Calculated properties

formula & symmetry & system & experiment & functional & remark & V/N [Å³ per atom] \\
\hline
trigonal TaSiGe & P3$_{1}$12, no. 151 & -1.6% uniaxial deformation along [0001] & - & HSE06 hybrid DFT & - & 15.0 \\
rhombohedral CdZn$_{5}$Ga$_{4}$ & R$\bar{3}$m, no. 166 & - & - & DFT (PBEsol) & - & 16.3 \\
PuCo2 & Fd-3m & - & volume 14.55 Å³/atom (diffraction) & r2SCAN meta-GGA & doubtful & 14.7 \\
monoclinic Au$_{8}$Ag$_{3}$ & C2/m, no. 12 & (001) biaxial strain, ε = +3% & - & vdW-DF-cx & - & 17.3 \\
tetragonal ZrTa$_{2}$Fe$_{3}$ & P4/mmm, no. 123 & (001) biaxial strain, ε = +2.4% & - & EAM (force field) & - & 14.6 \\
Ti3SbO2 & P-3m1 & at 12 GPa & - & HISS & - & 11.8 \\
trigonal Pb$_{2}$Mg$_{3}$SnS$_{6}$ & P3m1, no. 156 & - & - & TM & - & 21.3 \\
Bi2CN2O2 & P-3m1 & +2.4% biaxial strain in the (10-10) plane & - & r2SCAN meta-GGA & - & 16.0 \\
hexagonal ReRu$_{3}$ & P6$_{3}$/mmc, no. 194 & - & - & DFT (PBEsol) & - & 13.6 \\
Ti4AlN3 & P63/mmc & +1% biaxial strain in the (10-10) plane & unstrained Ti4AlN3 (P63/mmc): volume 11.33 Å³/atom (diffraction) & GFN1-xTB (tight binding) & - & 10.4 \\
K2AgAuSe2 & P-6m2 & - & - & r2SCAN+D3(BJ)-ATM & - & 26.6 \\
rhombohedral Y$_{3}$AlO$_{6}$ & R3, no. 146 & at 3 GPa & - & MACE-MPA-0 (machine-learned potential) & - & 12.8 \\
Au3Ag & Pmm2 & - & - & DFT (PBEsol) & - & 16.9 \\
orthorhombic FeCoPtNi & Pmmm, no. 47 & +1.5% uniaxial deformation along [010] & - & DFT (PBEsol) & - & 12.0 \\
cubic perovskite TlNiF3 & Pm-3m & - & - & r2SCAN meta-GGA & - & 13.6 \\
HgPbSTe & R3m & - & - & WC & - & 33.6 \\
Mg3Au4Al & I4/mmm & - & - & r2SCAN meta-GGA & - & 17.1 \\
IrSi & P21/c & - & IrSi (Pnma): volume 13.99 Å³/atom (diffraction) & HSE06 hybrid DFT & - & 13.6 \\
monoclinic C$_{6}$H$_{4}$ClNO & P2$_{1}$, no. 4 & (100) biaxial strain, ε = -1% & - & r2SCAN+D3(BJ) & - & 11.4 \\
monoclinic PtPdNi$_{2}$SiGe$_{3}$ & Pm, no. 6 & -1.6% uniaxial deformation along [001] & - & optB88-vdW & - & 15.2 \\
trigonal AlAsSiS & P3m1, no. 156 & (0001) biaxial strain, ε = +1% & - & r2SCAN+D3(BJ) & - & 22.7 \\
RbCrSe2 & R-3m & spins parallel & - & DFT (PBEsol) & - & 23.9 \\
tetragonal Pb$_{4}$HgSe$_{2}$Te$_{3}$ & I4mm, no. 107 & - & - & PET-OMat-S (machine-learned potential) & - & 32.7 \\
monoclinic C$_{10}$H$_{6}$Tl$_{2}$F$_{4}$N$_{4}$ & C2/m, no. 12 & at 1 GPa & - & r2SCAN+D3(BJ) & - & 11.5 \\